Computed values

Q: What does DFT-LDA give for cubic BaSnO3 (Pm-3m)?
A: The calculated band gap is 0.76 eV.
Experiment gives it a band gap of 2.99 eV (cubic perovskite, single crystal, 300 K, optical absorption).

Task: estimate the HSE06@PBE result for Sn₄TeSeS₆ (C2) (1/1 superlattice).
Answer: calculated band gap 2.35 eV

Task: estimate the GGA-PBEsol result for Hg4TeSSe2 (P3m1) (2 + 2 superlattice).
Answer: calculated band gap 0.00 eV

Task: estimate the PBE+D3(BJ) result for an ultrathin sheet of SnSeTe (bilayer, 180° twist, Te on top of Se).
Answer: calculated band gap 0.00 eV

Q: What does HSE06@PBE give for a sheet of SnBiSbTe4 (two layers, turned 180°, Te over Sb)?
A: The calculated band gap is 0.73 eV.

Task: estimate the GGA-PBE result for HfTiZr₂N₄ (Cm) (1/1 superlattice).
Answer: calculated band gap 0.00 eV

Task: estimate the HSE result for SnGeSe2 (Cm).
Answer: calculated band gap 0.29 eV

Q: What does GGA-PBEsol give for ferroelectric LiNbO₃ (remark: doubtful)?
A: The calculated band gap is 3.51 eV.
As measured, it has an optical gap of 3.8 eV (single crystal, onset of fundamental absorption, approximate).

Task: estimate the GW (G₀W₀@PBEsol) result for ScTlSeS (P2/m) (1/1 superlattice).
Answer: calculated band gap 1.04 eV

Q: What does GGA-PBEsol give for Ag2GaAlS4 (I-4)?
A: The calculated band gap is 1.39 eV.

Q: What does HSE06@PBE give for B3 AlP?
A: The calculated band gap is 2.31 eV.
When it is measured, the band gap is 2.42 eV (zincblende, 300 K, indirect).

Task: estimate the DFT-LDA result for an ultrathin sheet of Ga₂SeS.
Answer: calculated band gap 2.05 eV